tetragonal ordered Sr0.25Ca0.75S (space group P4/mmm), uniaxial strain ∥ [110]: +1.5% | DD-r2SCANH | calculated band gap E_g: 4.2 eV
FeGaGe (space group P4/nmm) | HISS | volume per atom: 14 Å^3/atom
tetragonal YFe2GeSi (space group I4mm), biaxial ε_∥ = +0.75%, (001) plane | DFT-HSE06 (remark: doubtful: the run may have ended in a false, metastable or unconverged electronic or spin state) | density of states N(E) averaged over approximately E_F ± 0.2 eV: 0.285 states/eV per atom | spin polarization around the Fermi energy: 36.28 % | maximum site-projected spin moment: 1.639 Bohr magnetons
triclinic MnAl2S2Se2 (space group P1) | DFT-PBEsol | volume per atom: 23 Å^3/atom
orthorhombic CaSnO3 | r2SCAN+D3(BJ) | softest optical mode frequency at q = 0 (negative if unstable): 103.0 cm^-1 | mean high-frequency relative permittivity: 3.916 | static refractive index n(0) averaged over directions: 1.979
rhombohedral Cu2SnBr6 (space group R-3), P = 4 GPa | HSE06+D3 | softest optical mode frequency at q = 0 (negative if unstable): 25.13 cm^-1
In2B4As3N3 (space group P3m1) | PET-OMAD-S (machine-learned potential) | softest optical mode frequency at q = 0 (negative if unstable): -35.66 cm^-1
monoclinic SrCd2Br5Cl (space group Cm) | AM05 | CBM effective mass: 0.39 m₀
tetragonal MgCuAl (space group I4mm) | MS-B86bl | volume per atom: 16 Å^3/atom
chalcopyrite BeGeN2, biaxial ε_∥ = +1.6%, (001) plane | GLLB-SC | calculated band gap E_g: 5.0 eV; vs measured: unstrained BeGeN2 (Pmc21): band gap 4.9 eV (powder, diffuse reflectance)
AuAlS2 (space group P63/mmc) | r2SCAN+D4 | volume per atom: 19 Å^3/atom
NaTlFe2Te4 (space group C2) | DFT-PBEsol | average of the 2 shortest interatomic distances from the Te site: 2.491 Å
cubic V4SiSe8 (space group F-43m) | DFT-PBEsol | a-axis length: 9.965 Å | theoretical density: 5.798 g/cm^3 | average nearest-neighbor distance: 2.371 Å
LiMgGaO3 (space group Imm2) | PET-OMat-S (machine-learned potential) | volume per atom: 9 Å^3/atom
AlGa2NAs2 (space group Imm2), +2.25% uniaxial strain along [100] | DFT-r2SCAN (remark: without LO-TO splitting) | top zone-centre optical mode: 461 cm^-1
hexagonal SnBeSeTe (space group P63mc) | rVV10 | hole effective mass (harmonic mean over directions): 0.307 m₀ | G_Hill: 14.31 GPa | VRH-averaged elastic modulus E: 36.87 GPa | elastic tensor component C11: 84.92 GPa | elastic tensor component C12: 24.06 GPa
tetragonal Mg3Sc2Ru (space group P4/mmm) | TM | volume per atom: 21 Å^3/atom
hexagonal BaMgOS (space group P63mc) | HISS+SOC | calculated band gap E_g: 5.2 eV
tetragonal Y3NiAg2 (space group P4/mmm) | DFT-HSE06 | volume per atom: 23 Å^3/atom
hexagonal TaPdS2 (space group P-6m2) | PET-OMat-S (machine-learned potential) | softest optical mode frequency at q = 0 (negative if unstable): 73.19 cm^-1
tetragonal ordered HgSn0.5Ge0.5Sb2 (space group I-4) | SevenNet-0 (machine-learned potential) | softest optical mode frequency at q = 0 (negative if unstable): 26.09 cm^-1
trigonal In3PSb2 (space group P3m1) | DFT-PBEsol | formation energy: -0.1 eV/atom
CaTlSeI (space group R3m) | r2SCAN+rVV10 | CBM effective mass: 1.23 m₀
tetragonal Li2HgI4 (space group I-42m), P = 0.5 GPa | PBEsol+D3(BJ) | static ε_r: 7
cubic Mg2C (space group Fm-3m), biaxial ε_∥ = +2.25%, (110) plane | DFT (LDA) | calculated band gap E_g: 0.7 eV
chalcopyrite ZnGeP2 (space group I-42d), biaxial ε_∥ = -0.5%, (001) plane | AM05 | volume per atom: 20 Å^3/atom; vs measured: unstrained ZnGeP2 (I-42d): volume 20.05 Å³/atom (diffraction)
tetragonal PdNiCu4 (space group P4/mmm) | DFT-HSE06 (remark: without LO-TO splitting) | top zone-centre optical mode: 255 cm^-1
RbMgAuTe2 (space group Cmme) | DFT-PBEsol (remark: without LO-TO splitting) | top zone-centre optical mode: 282 cm^-1
tetragonal V4PdSi5 (space group P4/mmm) | PET-MAD-S 1.6 (machine-learned potential) (remark: doubtful: the cell is unstable against strain in DFT) | G_Hill: 34.46 GPa | VRH-averaged elastic modulus E: 96.51 GPa | elastic tensor component C11: 190.0 GPa | elastic tensor component C12: 177.4 GPa | elastic tensor component C13: 113.6 GPa | elastic tensor component C33: 264.5 GPa
orthorhombic NbAu (space group Pmma), in the NbPt lattice | DFT-r2SCAN (remark: doubtful) | average electron speed at the Fermi level: 4.625 10⁵ m/s
monoclinic Hf2ZrSnSe8 (space group C2/m) | DFT-r2SCAN (remark: doubtful: it includes the strain energy of another functional's geometry) | formation energy: -1.2 eV/atom
trigonal SrMg2P2 (space group P-3m1) | DFT-PBEsol | softest optical mode frequency at q = 0 (negative if unstable): 130.3 cm^-1 | orientation-averaged phonon thermal conductivity at 300 K: 6.911 W/mK | 300 K lattice thermal conductivity (LTC) transverse to the c axis: 7.362 W/mK | lattice thermal conductivity in the c direction at 300 K: 6.008 W/mK | isotropic average of the lattice thermal conductivity tensor at 300 K in the absence of isotopic disorder: 6.998 W/mK